Calculated properties

## Co2InSb (space group P21, #4), pressure: 4 GPa
WC results
remark: doubtful
density of states within about 0.2 eV of the Fermi level: 0.495 states/eV per atom

## WMoSe6 (space group P4/mmm, #123)
LDA results
calculated band gap: 0.00 eV

## Al3InAs4 (space group P-43m)
LDA results
calculated smallest direct gap: 1.156 eV

## YMoSe3 (space group P3m1, #156)
PBE+D3(BJ) results
density of states within about 0.2 eV of the Fermi level: 0.484 states/eV per atom
spin polarisation near the Fermi level: 1.12 %
largest spin moment on one atom: 1.070 μB

## TiNiAl2 (space group Fm-3m, #225), pressure: 4.5 GPa
r²SCAN results
density of states within about 0.2 eV of the Fermi level: 0.651 states/eV per atom
mean Fermi velocity: 3.142 10⁵ m/s
spin polarisation near the Fermi level: 44.98 %

## FePd (space group R-3m, #166), under biaxial strain of -1% in the (10-10) plane
PET-OMat-S (machine-learned potential) results
energy relative to the unstrained cell: 2.288 meV/atom
mean in-plane stress, positive in tension: -2.678 GPa

## Zn2PdAl (space group F-43m, #216)
PET-MAD-S 1.6 (machine-learned potential) results
formation energy: -0.34 eV/atom

## ScB7N8 (space group Cm, #8), uniaxial [010] strain of +3%, laterally clamped
PBE+D3(BJ) results
mean electron effective mass: 1.15 m_e

## ilmenite (TiFeO3), -1% axial strain in the [0001] direction
PBEsol results
volume: 10.1 Å³/atom
experiment: unstrained TiFeO3 (R-3): volume = 10.53 Å³/atom (diffraction)

## Mo6SbS8 (space group R-3, #148)
GFN1-xTB (tight binding) results
volume: 18.5 Å³/atom

## cubic Li3Bi
optB88-vdW results
volume: 18.7 Å³/atom

## AgAuS (space group Cmcm, #63)
PBEsol results
formation energy: 0.05 eV/atom

## Sn3Si (space group R3m, #160)
GFN1-xTB (tight binding) results
volume: 30.7 Å³/atom

## NaKTaNbO6 (space group R3, #146)
SevenNet-l3i5 (machine-learned potential) results
remark: doubtful
volume: 13.1 Å³/atom

## CoPtNi (space group P3m1)
r2SCAN+rVV10 results
remark: doubtful: it includes the strain energy of another functional's geometry
formation energy: -0.01 eV/atom

## α-Al2O3 (space group R-3c, #167), under biaxial strain of -2.4% in the (0001) plane
PBEsol results
mean electron effective mass: 0.39 m_e